First-principles data

Crystal & Space group & System & Functional & Calculated band-gap energy [eV] & experiment \\
\hline
alpha-gallium oxide & R$\bar{3}$c & - & PBEsol & 2.71 & band gap 5.1 eV (α, corundum) \\
Cu4OS & P-43m & +1% uniaxial strain along [111] & PBE+D3(BJ) & 1.11 & - \\
LaRh2As2 & P4/nmm & -1.5% biaxial strain in the (001) plane & LAK & 0.00 & unstrained LaRh2As2 (tetragonal CaBe2Ge2-type, P4/nmm): band gap 0 eV (metallic, no gap) \\
monoclinic Sc$_{3}$Zn$_{2}$CdGa$_{3}$O$_{12}$ & Cm & -3% uniaxial deformation along [010] & HSE06 & 3.86 & - \\